DFT (r2SCAN) predicts that hexagonal PtPdLi2 (space group P-6m2) (wavelength: 633, thickness: 10) has a chroma in the L*a*b* color space of 2, a solar absorptivity of a planar surface of 37 %, a daylight transmittance at a film thickness of 10 nm of 51 %, a width of the photon-energy range with indefinite permittivity of 1.49 eV and a difference in %R between polarizations (λ = 633 nm) of 49 points. r2SCAN+rVV10 predicts that rhombohedral MgSb2I2 (space group R-3m) has a density ρ of 4.88 g/cm³, a ΔE vs. competing phases of 41 meV atom⁻¹ and a crystal binding energy relative to isolated atoms of 2.76 eV/atom. r2SCAN, averaged at 300 K predicts that tetragonal Th2Ac2O6Te (space group P4/nmm) has a direction-averaged hole mass of 0.66 mₑ. rev-vdW-DF2 gives tetragonal TlCdK (space group P4/nmm) a magnetic moment of 0.00 μB/atom. DFT (r2SCAN) predicts that tetragonal Ni2Sc2B3C2 (space group I4/mmm) has a wavenumber of the softest optical phonon of 145 1/cm, a frequency of the highest optical mode at q = 0 neglecting LO–TO splitting of 1589 1/cm and an RMS phonon frequency of 546 1/cm. r2SCAN+rVV10 predicts that trigonal Ga2Sb2Te5 (space group P3m1) has a density ρ of 5.89 g/cm³ and a crystal binding energy relative to isolated atoms of 2.93 eV/atom. DFT (r2SCAN) predicts that monoclinic TlSbS2 (space group C2/c) has a conduction-band effective mass of 0.38 mₑ. DFT (r2SCAN) predicts that KBeB3N4 (space group Pmm2) has a formation energy per atom of -1.24 eV/atom. hybrid DFT (HSE06) gives orthorhombic AgTlS (space group Pnma) a computed band-gap energy of 1.10 eV. PBEsol, from the optical spectrum gives tetragonal InNa7S3 (space group I4/mmm) (wavelength: 633, thickness: 10) an intraband plasma frequency of 3.02 eV. r2SCAN+rVV10 predicts that cubic InLiRb2I6 (space group Fm-3m) has a conduction-band effective mass of 0.28 mₑ. a calculation of effective masses (r2SCAN on HSE06's structure, without spin-orbit coupling) gives rhombohedral TaSn2AlO6 (space group R3m) a smallest principal effective mass of holes of 0.66 mₑ, a m_h* along the heaviest direction of 0.83 mₑ, a vertical energy spacing from the valence band edge to the next band below of 0.63 eV, a smallest vertical gap to the next band up among states near the conduction band edge of 0.98 eV, a closest approach in energy of the top valence band to the next lower band around the VBM of 0.38 eV and an energy separation between the CBM and the opposite-spin conduction band edge of 0.00 eV. DFT (r2SCAN) gives monoclinic Sn2SiSe4 (space group Pc) a density ρ of 4.35 g/cm³ and a crystal binding energy relative to isolated atoms of 3.49 eV/atom. DFT (r2SCAN) gives orthorhombic Hg3AsF6 (space group Immm) a minimum plasma frequency over polarization directions of 0.12 eV and a solar absorptivity of a planar surface of 65 %. r2SCAN, of the electrons alone, at long wavelengths predicts that tetragonal HgCs2O2 (space group I4/mmm) has an index of refraction (n) of 1.760 and an optical anisotropy Δn of 0.233. DFT (r2SCAN) gives beta-AgI (space group P63mc) a V/N of 35.6 Å³/atom. When it is measured, the volume is 34.03 Å³/atom (diffraction). r2SCAN+rVV10 predicts that BaAg2SiSe4 (space group I222) has a magnetic moment of 0.00 μB/atom. DFT (r2SCAN) gives rhombohedral Zr2CN (space group R-3m) a density ρ of 6.88 g/cm³, a crystal binding energy relative to isolated atoms of 7.47 eV/atom and an electronic DOS g(E_F) of 0.25 per eV per atom. DFT (r2SCAN) gives Zn(OH)F (space group Pmn21) a formation energy per atom of -1.81 eV/atom. r2SCAN+rVV10, averaged at 300 K predicts that monoclinic CuTe2I (space group P21/c) has a direction-averaged hole mass of 2.86 mₑ. r2SCAN, of the electrons alone gives monoclinic BiBr3 (space group P21/c) an optical anisotropy Δn of 0.405 and an index of refraction (n) of 2.305. DFT (r2SCAN) gives orthorhombic BiAuAs6P8 (space group Pnma) a formation energy per atom of -0.02 eV/atom. DFT (r2SCAN) gives V2In7C (space group R-3m) (remark: the magnetic order is undecided) a magnetic moment of 0.00 μB/atom. r2SCAN+D4, averaged at 300 K predicts that gamma′-GaSe has a direction-averaged hole mass of 0.38 mₑ. In experiments on GaSe (phase not stated), the hole mass is 0.5 m_e (density-of-states, approximate value, p-type, Hall constant). DFT (r2SCAN) predicts that hexagonal Al2InPt3 (space group P6/mmm) has a V/N of 18.1 Å³/atom. r2SCAN+D4 gives rhombohedral Ge2TeSe (space group R3m) a computed min. direct gap of 0.87 eV. HSE06+D3 predicts that monoclinic AlNSCl3 (space group C2/m) has a computed band-gap energy of 3.10 eV. DFT (r2SCAN) predicts that monoclinic AlAg2BS4 (space group Pc) has a magnetic moment of 0.00 μB/atom. DFT (r2SCAN) gives rhombohedral SnCsCl3 (space group R3c) a density ρ of 3.36 g/cm³ and a crystal binding energy relative to isolated atoms of 3.22 eV/atom. As measured, SnCsCl3 (monoclinic, P21/c) has a density of 3.46 g/cm³ (single crystal, X-ray density). r2SCAN+rVV10 gives tetragonal SrRbSb (space group P4/nmm) a pressure dependence of the mean index of refraction d⟨n⟩/dP of 1.33 10⁻³ per GPa, a stress-optical constant C_max of 29.6 per TPa, a maximum acousto-optical figure of merit n⁶p²/(ρv³) for longitudinal sound waves of 9.72 10⁻¹⁵ s³/kg and a largest Brillouin scattering figure of merit n⁷p²/ρv of 80.4 10⁻⁹ m² s/kg. r2SCAN+rVV10 predicts that HfGeSb2Te6 (space group Cm) (gap: G0W0, wavelength: 1064, thickness: 500) has a computed Kane parameter E_p for the transition across the lowest direct bandgap of 0.63 eV. hybrid DFT (HSE06) gives rhombohedral CdNa4As2 (space group R-3m) a computed min. direct gap of 1.26 eV.